First-principles data

formula & symmetry & case & measured & functional & remark & result \\
\hline
BaSr$_{2}$CaSb$_{2}$O & I4mm, #107 & - & - & DFT (PBEsol) & - & ΔH$_{f}$ -1.61 eV atom⁻¹ \\
In$_{2}$SeS & P$\bar{6}$m2, #187 & - & - & r2SCAN+D3(BJ) & - & lowest zone-centre optic mode frequency (negative when imaginary) 18.85 cm^-1 \\
HfZr$_{2}$S$_{3}$Se$_{3}$ & R3, #146 & -0.5% strain applied along the [11$\bar{2}$0] axis & - & HSE06+D3(BJ) & - & calculated E$_{g}$^dir 2.072 eV \\
Hf$_{4}$Se$_{5}$S$_{3}$ & Pm, #6 & Pm ordering, 33% unlike pairs & - & RS-DDH & - & calculated energy band gap 1.13 eV \\
CoNiGeSi$_{3}$ & R3m, #160 & - & - & MACE-MPA-0 (machine-learned potential) & - & G$_{VRH}$ 54.17 GPa; Young's modulus E in the Hill approximation 145.9 GPa; second-order elastic constant C$_{11}$ 245.8 GPa; second-order elastic constant C$_{12}$ 122.1 GPa; second-order elastic constant C$_{13}$ 113.4 GPa; second-order elastic constant C$_{33}$ 235.3 GPa \\
CdZnTe$_{2}$ & R3m, #160 & - & - & r2SCAN meta-GGA & - & lowest zone-centre optic mode frequency (negative when imaginary) 35.27 cm^-1 \\
Sr$_{2}$ZnO$_{2}$I$_{2}$ & C2/m, #12 & - & - & DFT (PBEsol) & - & lowest zone-centre optic mode frequency (negative when imaginary) 53.18 cm^-1; mean electronic dielectric constant ε$_{∞}$ 4.491; mean long-wavelength refractive index 2.119 \\
Cr$_{4}$AgZnS$_{8}$ & F$\bar{4}$3m, #216 & - & - & PET-OMat-S (machine-learned potential) & - & G$_{VRH}$ 32.27 GPa; Young's modulus E in the Hill approximation 85.59 GPa; second-order elastic constant C$_{11}$ 117.7 GPa; second-order elastic constant C$_{12}$ 64.19 GPa; second-order elastic constant C$_{44}$ 36.57 GPa; ν$_{H}$ 0.326 \\
Mg$_{2}$Pb$_{5}$S$_{5}$Se$_{2}$ & Cm, #8 & - & - & AM05 & - & calculated energy band gap 0.58 eV \\
Ba$_{2}$Li$_{6}$In & P$\bar{3}$m1, #164 & - & - & r2SCAN+D3(BJ)-ATM & - & volume 28.5 Å³/atom \\
MgHg$_{2}$Pb$_{2}$Se$_{5}$ & I$\bar{4}$m2, #119 & - & - & HSE06 hybrid DFT & - & volume 32.6 Å³/atom \\
SrN6 & P21/m & on the lattice of BaN6 & - & DFT (PBEsol) & - & G$_{VRH}$ 10.29 GPa; Young's modulus E in the Hill approximation 25.84 GPa; ν$_{H}$ 0.256; longitudinal wave velocity of the polycrystalline aggregate 3.486 km s⁻¹; transverse elastic wave velocity in the polycrystal 1.996 km s⁻¹ \\
PbAu$_{2}$SiSe$_{4}$ & I222, #23 & - & - & MS0 & - & ΔH$_{f}$ -0.26 eV atom⁻¹ \\
ZnSiO$_{3}$ (zinc metasilicate) & R32, #155 & biaxially strained by -1.5% in the (0001) plane & - & HSE06@PBE & - & calculated energy band gap 5.51 eV \\
B2 NiTi & - & - & a = 3.01 Å (CsCl type), density 6.45 g/cm³ (high-temperature phase, Nitinol, near-equiatomic) & DFT (PBEsol) & - & unit cell dimension a 2.970 Å; ρ$_{calc}$ 6.757 g/cc; average nearest-neighbor distance 2.572 Å \\
YScCu$_{2}$O$_{4}$ & P$\bar{3}$m1, #164 & biaxially strained by -1.2% in the (0001) plane & - & HSE06 hybrid DFT & - & calculated energy band gap 3.96 eV \\
ScIr$_{2}$Al & Fm$\bar{3}$m, #225 & cell parameters taken from ScIr$_{2}$Cd & - & DFT-LDA & - & K$_{0}$ 144 GPa \\
cubic BaZrO3 & Pm-3m & started as Pm-3m & volume 14.73 Å³/atom (diffraction) & DFT (PBEsol) & - & volume 14.6 Å³/atom \\
Ba$_{3}$CaS$_{4}$ & Pm$\bar{3}$m, #221 & - & - & evGW@r2SCAN & - & calculated energy band gap 4.01 eV \\
C2H9N4S4P & Cc & - & - & HISS & - & calculated E$_{g}$^dir 4.438 eV; hole conductivity effective mass (directional harmonic mean) 2.114 m0 \\
CsRbAg$_{6}$Te$_{4}$ & C2/m, #12 & - & - & HSE06 hybrid DFT & - & calculated E$_{g}$^dir 2.964 eV; hole conductivity effective mass (directional harmonic mean) 0.644 m0 \\
WSn2S4Se2 & P-6m2 & on the lattice of WMo2S4Se2 & - & rev-vdW-DF2 & - & calculated energy band gap 0.00 eV \\
Ca$_{3}$MgZn$_{2}$N$_{2}$Bi$_{2}$ & Pm, #6 & - & - & HSE06 hybrid DFT & doubtful: it includes the strain energy of another functional's geometry & ΔH$_{f}$ -0.57 eV atom⁻¹ \\
Ta$_{4}$MoIr$_{3}$ & I4/mmm, #139 & - & - & HSE06 hybrid DFT & doubtful: it includes the strain energy of another functional's geometry & ΔH$_{f}$ -0.46 eV atom⁻¹ \\
MgAuSb & F-43m & +2% biaxial strain in the (001) plane & - & r2SCAN meta-GGA & - & lowest zone-centre optic mode frequency (negative when imaginary) 113.6 cm^-1 \\
Zr$_{2}$Ti$_{2}$Si$_{3}$GeTe$_{4}$ & Pm, #6 & - & - & DFT (PBEsol) & - & ρ$_{calc}$ 6.581 g/cc; average nearest-neighbor distance 2.701 Å; unit cell dimension a 7.310 Å; lattice constant b 7.308 Å; lattice constant c 9.647 Å; β (conventional cell) 112.2 ° \\
wurtzite zinc telluride & P6$_{3}$mc, #186 & biaxially strained by -1.5% in the (11$\bar{2}$0) plane & unstrained ZnTe (P63mc): volume 27.59 Å³/atom (diffraction) & DFT (PBEsol) & - & volume 27.3 Å³/atom \\
Ru$_{3}$Rh$_{2}$Co$_{2}$ & R$\bar{3}$m, #166 & - & - & BEEF-vdW & doubtful: it includes the strain energy of another functional's geometry & ΔH$_{f}$ 0.15 eV atom⁻¹ \\
TiZnPb2 & P4/mmm & - & - & HSE03 & without LO-TO splitting & ω$_{max}$(Γ) 167 cm^-1 \\
Ta$_{4}$Ir & I4/m, #87 & - & - & HSE06 hybrid DFT & without LO-TO splitting & ω$_{max}$(Γ) 205 cm^-1 \\
Zn$_{5}$SeTe$_{4}$ & Cm, #8 & +3% strain applied along the [001] axis & - & r2SCAN meta-GGA & - & calculated E$_{g}$^dir 1.464 eV \\
Mg$_{2}$La$_{3}$YO$_{8}$ & Amm2, #38 & - & - & DD-r2SCANH & - & strong optical absorption onset E$_{onset}$ at 10 μm⁻¹ 6.725 eV; R at 589 nm 12.04 %; n at 589 nm 2.063; optical extinction coefficient at a wavelength of 589 nm 0.000; n at 193 nm 2.688; optical extinction coefficient at a wavelength of 193 nm 0.036 \\